C2H12Br4HgN2O (P21/m): calculated and measured properties

Volume
- calculated, r2SCAN+rVV10: 12.84 Å³/atom
- measured: 13.15 Å³/atom (100 K, diffraction)